First-principles data

formula  space group  case  functional  result  lab value
Sn2TeSe  R3m  -  r2SCAN with independent particles and G0W0's gap  independent-particle electronic dielectric constant 43.01; polarization-dependent absorption edge shift 0.01 eV; maximum theoretical power conversion efficiency (PCE) of a solar absorber layer 500 nm thick 0.5 %  -
IrCuB  Fdd2  -  DFT-PBEsol  smallest principal value of the phonon-limited resistivity tensor at room temperature 36.97 micro-ohm cm; electrical resistivity anisotropy ratio (max/min) 1.67; phonon-limited electrical resistivity at 77 K from the Ziman formula 8.51 micro-ohm cm; temperature coefficient of resistivity (TCR) due to electron-phonon scattering at room temperature 0.379 % per K; Drude scattering time τ at room temperature 19.0 fs; DFT-PBEsol intraband plasma frequency 2.27 eV  -
MnInAsSe  R3m  -  DFT-r2SCAN  formation enthalpy -0.61 eV atom⁻¹  -
BaCa2PtAu3  Imm2  -  DFT-PBE  formation enthalpy -0.78 eV atom⁻¹  -
RuOsIrBe  P4mm  -  DFT-r2SCAN  TD-DFT optical penetration depth δ_p at λ = 30.4 nm 18.0 nm; TD-DFT optical penetration depth δ_p at λ = 58.4 nm 4.4 nm; TDDFT reflectance at 30.4 nm 1.47 %; TDDFT reflectance at 58.4 nm 31.6 %  -
K2OSeCl4  P4mm  -  r2SCAN, of the electrons alone, at long wavelengths  real part of the refractive index 1.698; linear birefringence 0.196  -
W2O3Cl6  Cmm2  -  r2SCAN+D4  magnetic moment 0.00 μB/atom  -
CsClO2  Cmcm  -  r2SCAN+rVV10  min. optical phonon freq. 29 1/cm; maximum phonon frequency ω_max at Γ (with NAC) 887 1/cm; summed width of the hyperbolic frequency windows 187 1/cm; lowest IR-active phonon frequency 86 1/cm  -
rock-salt YSe  Fm-3m  -  linear response in PBEsol  electron-phonon coupling constant λ 0.75  -
LiWO2(PO4)  P1  -  TASK  computed min. direct gap minus E_g (TASK mGGA) 0.18 eV  -
Sr2Ni5Si3  R-3m  -  r2SCAN+rVV10, from the Fermi surface  average plasma frequency ω_p 5.13 eV  -
TaSeS  P6_3mc  wavelength: 633, thickness: 200  r2SCAN, from the optical spectrum  ω_p,intra 3.21 eV  -
Co2(CN2)3  R-3c  -  DFT-r2SCAN  D_calc 3.71 g/cm^3; E_hull (compound itself excluded from the hull) 172 meV/atom; E_coh 5.37 eV atom⁻¹  -
potassium aluminium tungstate  P-3m1  -  DFT-r2SCAN  magnetic moment 0.00 μB/atom  -
PtSbTe  P2_13  -  anisotropic Eliashberg theory in PBEsol  superconducting transition temperature from anisotropic Eliashberg theory 1.5 K  -
trigonal cesium bismuth bromide  -  -  r2SCAN+rVV10  total (electronic + ionic) dielectric constant 9.5  static permittivity 11.75 (single crystal)
KPt5(CN)11  C2  -  DFT-r2SCAN  magnetic moment 0.00 μB/atom  -
strontium azide  I4/mmm  -  DFT-r2SCAN  magnetic moment 0.00 μB/atom  -
RbTaB2O6  Pmn2_1  -  DFT-r2SCAN  magnetic moment 0.00 μB/atom  -
Na2Li(SH)3  Cm  -  r2SCAN+rVV10  electron DOS mass 0.49 m_e; minimum directional electron effective mass 0.38 m_e; m*_e along the heaviest axis 0.67 m_e; energy separation to the next conduction band at the CBM 0.69 eV; density of states effective mass of holes m_dh 2.91 m_e; hole effective mass in the lightest direction 1.02 m_e  -
Ge2(SH)2S3  Fdd2  -  DFT-r2SCAN  r2SCAN-calculated ε_inf 4.16  -
YThC2  R-3m  -  DFT-r2SCAN  atomic volume 17.9 Å3/atom  -
LiTlBeCl6  P1  -  DFT-r2SCAN  ε_inf 3.61  -
SrB2C2  I4/mcm  -  DFT-HSE06  computed minimum direct band gap 1.41 eV  -